[DFT-r2SCAN] MnCo₃ (P6₃/mmc, hexagonal): total magnetic moment per atom = 2.20 μB/atom; vs lab value: Co0.75Mn0.25 (alloy, Fm-3m): saturation moment per atom 0.5 μB (magnetisation)